DFT results

formula & symmetry & system & functional & remark & result & measured \\
\hline
8H-ZnS & P63mc & - & HISS & - & lowest optical-branch frequency at the BZ center (negative for an imaginary mode) 35.19 cm⁻¹ & - \\
orthorhombic Li3NbSe2Te2 & #35 & - & DFT (PBEsol) & - & lowest optical-branch frequency at the BZ center (negative for an imaginary mode) 33.42 cm⁻¹; mean electronic dielectric constant ε∞ 4.197; zero-frequency electronic refractive index (directional average) 2.049 & - \\
Hg3Zn3Se4Te2 & Cm & at 1 GPa & Stillinger-Weber (force field) & - & lowest optical-branch frequency at the BZ center (negative for an imaginary mode) 49.03 cm⁻¹ & - \\
LiBa4CuC2O10 & I-42m & +0.75% uniaxial strain along [100] & DFT (PBEsol) & - & lowest optical-branch frequency at the BZ center (negative for an imaginary mode) 56.59 cm⁻¹ & - \\
tetragonal Zr-Ni-Al compound ZrNi6Al & #123 & -3% (110) biaxial strain & r2SCAN meta-GGA & - & lowest optical-branch frequency at the BZ center (negative for an imaginary mode) 140.7 cm⁻¹ & - \\
tetragonal Pt-Ni-Ga compound Pt2NiGa & #123 & - & DFT (PBEsol) & - & lowest optical-branch frequency at the BZ center (negative for an imaginary mode) 73.34 cm⁻¹ & - \\
rhombohedral perovskite LaAlO3 & - & +1.6% (10-10) biaxial strain & r2SCAN meta-GGA & - & lowest optical-branch frequency at the BZ center (negative for an imaginary mode) 55.69 cm⁻¹; mean κ_lat (T = 300 K) 9.415 W/m-K; orientation-averaged phonon thermal conductivity at 300 K for isotopically pure material 9.422 W/m-K & unstrained LaAlO3 (R-3c): thermal conductivity 0.32 W/(cm K) (single crystal, substrate at superconducting YBCO bolometer operating temperature) \\
orthorhombic GeO2 & #33 & +1% uniaxial deformation along [100] & DFT (PBEsol) & - & lowest optical-branch frequency at the BZ center (negative for an imaginary mode) 85.82 cm⁻¹; mean electronic dielectric constant ε∞ 2.873; zero-frequency electronic refractive index (directional average) 1.695 & unstrained GeO2 (P42/mnm): electronic permittivity 4.1 (in the basal plane); unstrained GeO2 (quartz, P3121): refractive index 1.735 \\
MgYScPd2 & I-4m2 & - & SevenNet-0 (machine-learned potential) & - & lowest optical-branch frequency at the BZ center (negative for an imaginary mode) 54.58 cm⁻¹ & - \\
cubic Ca-Ag-In compound CaAg2In & #225 & at 4.5 GPa & PET-MAD-S 1.6 (machine-learned potential) & - & lowest optical-branch frequency at the BZ center (negative for an imaginary mode) 88.85 cm⁻¹ & - \\
tetragonal MgAg2GeSe4 & #121 & at the lattice parameters of MgAg2SnSe4 & r2SCAN meta-GGA & - & lowest optical-branch frequency at the BZ center (negative for an imaginary mode) 40.80 cm⁻¹ & - \\
ZrTiO4 & Pc & - & PET-OMat-S (machine-learned potential) & - & lowest optical-branch frequency at the BZ center (negative for an imaginary mode) 124.5 cm⁻¹ & - \\
orthorhombic Si7C & #38 & at the lattice parameters of Ge7C & GFN1-xTB (tight binding) & - & lowest optical-branch frequency at the BZ center (negative for an imaginary mode) -143.0 cm⁻¹ & - \\
trigonal lanthanum gold arsenide LaAuAs & #156 & - & SevenNet-0 (machine-learned potential) & doubtful & lowest optical-branch frequency at the BZ center (negative for an imaginary mode) 36.56 cm⁻¹ & - \\
tetragonal Ag-Al compound Ag5Al & #123 & -1.5% uniaxial deformation along [100] & HSE06 hybrid DFT & - & lowest optical-branch frequency at the BZ center (negative for an imaginary mode) 56.58 cm⁻¹ & - \\
rhombohedral GeCl3 & #148 & - & PET-OMAD-S+D3(BJ) (machine-learned potential) & - & lowest optical-branch frequency at the BZ center (negative for an imaginary mode) 34.44 cm⁻¹ & - \\